Computed values

r²SCAN run on TiSnF6 (Fm-3m) finished: mean atomic volume = 19.4 Å^3/atom
r²SCAN+rVV10 run on Ba5Se4S (Immm) finished: mean atomic volume = 35.4 Å^3/atom
r²SCAN+U run on Sr2MnMoO6 (I4/m) finished: mean atomic volume = 12.4 Å^3/atom [measured: Sr2MnMoO6 (P21/c): volume = 12.81 Å³/atom (diffraction)]
r²SCAN run on Ag2Zn2TeO6 (C2/m) finished: mean atomic volume = 13.9 Å^3/atom
r²SCAN run on LaGaIrO6 (P-31c) finished: mean atomic volume = 13.3 Å^3/atom
r²SCAN+rVV10 run on alpha-AuSe (C2/m) finished: mean atomic volume = 23.5 Å^3/atom [measured: volume = 23.11 Å³/atom (diffraction)]
r²SCAN+rVV10 run on CsSnSe3 (P-1) finished: mean atomic volume = 33.8 Å^3/atom
r²SCAN+rVV10 run on Sb4Te3Se3 (Cm) finished: mean atomic volume = 30.1 Å^3/atom
r²SCAN run on spinel ZnCo2S4 finished: mean atomic volume = 15.7 Å^3/atom
r²SCAN+U run on SnV2WO8 (Cmmm) finished: mean atomic volume = 11.1 Å^3/atom
r²SCAN+rVV10 run on tungsten(IV) selenide (P-6m2) finished: mean atomic volume = 20.9 Å^3/atom [measured: WSe2 (P63/mmc): volume = 20.26 Å³/atom (diffraction)]
r²SCAN run on double perovskite NaBa2ReO6 finished: mean atomic volume = 14.3 Å^3/atom [measured: volume = 14.18 Å³/atom (diffraction)]
r²SCAN run on thorium monosulphide (Fm-3m) finished: mean atomic volume = 23.4 Å^3/atom [measured: volume = 22.80 Å³/atom (diffraction)]
r²SCAN+U run on sodium iron carbonate phosphate (P2_1/m) finished: mean atomic volume = 11.6 Å^3/atom [measured: volume = 11.76 Å³/atom (diffraction)]
r²SCAN run on YbAl2Si2 (P-3m1) finished: mean atomic volume = 20.1 Å^3/atom
r²SCAN+U run on Ba2YFeO5 (P2_1/c) finished: mean atomic volume = 16.7 Å^3/atom
r²SCAN run on PrNi2B2C (I4/mmm) finished: mean atomic volume = 11.4 Å^3/atom
r²SCAN run on Mo2Ga2C (P6_3/mmc) finished: mean atomic volume = 14.4 Å^3/atom
r²SCAN run on Ca4DyO(BO3)3 (Cm) finished: mean atomic volume = 12.3 Å^3/atom
r²SCAN run on ε-oxovanadium(V) phosphate (Cc) finished: mean atomic volume = 11.7 Å^3/atom [measured: VO(PO4) (Pnma): volume = 11.87 Å³/atom (diffraction)]
r²SCAN run on Mo3Te4 (R-3) finished: mean atomic volume = 26.4 Å^3/atom [measured: volume = 24.94 Å³/atom (293 K, diffraction)]
r²SCAN run on ThCuPO (P4/nmm) finished: mean atomic volume = 15.7 Å^3/atom
r²SCAN run on RbNbB2O6 (Pmn2_1) finished: mean atomic volume = 14.1 Å^3/atom [measured: RbNbB2O6 (Pc): volume = 13.71 Å³/atom (diffraction)]
r²SCAN run on lutetium sesquisulfide (R-3c) finished: mean atomic volume = 23.7 Å^3/atom